In₂PSb (P3m1, #156), (0001)-plane biaxial strain: +1%
functional: MACE-MPA-0 (machine-learned potential)
volume per atom: 31.6 Å^3/atom

hcp Mg (P63/mmc)
functional: EAM (force field)
volume per atom: 23.1 Å^3/atom
measured: volume = 23.24 Å³/atom (diffraction)

AgCuCl2 (P3m1), -2.4% biaxial strain in the (0001) plane
functional: PBE
volume per atom: 22.6 Å^3/atom

InAu₄Ge (R3, #146)
functional: r²SCAN
volume per atom: 19.2 Å^3/atom

CuPt-ordered GaAlAs2 (R3m)
functional: GFN1-xTB (tight binding)
volume per atom: 22.8 Å^3/atom

Sr3Zr2O7 (I4/mmm)
functional: r²SCAN
volume per atom: 15.0 Å^3/atom

SnSi₄C₅ (I4̄m2, #119)
functional: vdW-DF-C09
volume per atom: 11.6 Å^3/atom

silica (Ima2, #46)
functional: PET-OMAD-S (machine-learned potential)
volume per atom: 18.2 Å^3/atom
measured: SiO2 (P3221): volume = 12.56 Å³/atom (diffraction)

MoSSe (Cm, #8), (100)-plane biaxial strain: -1.2%
functional: PBE+D3(BJ)
volume per atom: 18.2 Å^3/atom

AgLiB₂Si₂ (P3̄m1, #164), at 3 gigapascals
functional: PBE
volume per atom: 13.0 Å^3/atom

rock-salt strontium oxide
functional: PBE
volume per atom: 17.7 Å^3/atom
measured: volume = 17.01 Å³/atom (diffraction)

Al₃Zr₂C₄ (P6₃/mmc, #194), (112̄0)-plane biaxial strain: +1%
functional: PBE
volume per atom: 12.3 Å^3/atom

Mg₃GeO₄ (Cm, #8)
functional: rev-vdW-DF2
volume per atom: 10.9 Å^3/atom

Co₉WTa₂ (R3m, #160), +0.75% uniaxial deformation along [0001]
functional: MACE-MPA-0 (machine-learned potential)
volume per atom: 12.0 Å^3/atom

NbTiPb₂O₆ (P4/mmm, #123)
functional: SevenNet-l3i5 (machine-learned potential)
volume per atom: 13.2 Å^3/atom

K₄AsF (R3̄m, #166)
functional: SevenNet-0 (machine-learned potential)
remark: doubtful: it relaxed to a cell whose proportions differ from the given one's by over 8%
volume per atom: 29.9 Å^3/atom

tungsten phosphide (P6̄m2, #187), at 2.5 gigapascals
functional: optB86b-vdW
volume per atom: 14.4 Å^3/atom
measured: WP (Pnma) at ambient pressure: volume = 14.39 Å³/atom (diffraction)

NiCoSi (F4̄3m, #216)
functional: PBE
remark: doubtful
volume per atom: 12.9 Å^3/atom

Zn₃Cd₄MgO₈ (Pm, #6), +2.4% uniaxial deformation along [001]
functional: PBEsol
volume per atom: 14.0 Å^3/atom

Co (Fm-3m), spins alternating (001) planes
functional: PBEsol
volume per atom: 9.8 Å^3/atom
measured: Co (Fm-3m): volume = 11.13 Å³/atom (diffraction)

CdSe₂O₅ (C2/c, #15)
functional: PBEsol
volume per atom: 15.0 Å^3/atom
measured: volume = 14.89 Å³/atom (298 K, diffraction)

Ta₂W₂Ti (Cm, #8), -1.2% uniaxial deformation along [001]
functional: EAM (force field)
volume per atom: 16.9 Å^3/atom

In₂AlAsBi₂ (P3m1, #156), at 2 gigapascals
functional: PET-OMAD-S (machine-learned potential)
volume per atom: 31.1 Å^3/atom

β-tin Ge (I41/amd)
functional: PBE
volume per atom: 19.3 Å^3/atom
measured: Ge (Fd-3m): volume = 22.64 Å³/atom (298 K, diffraction)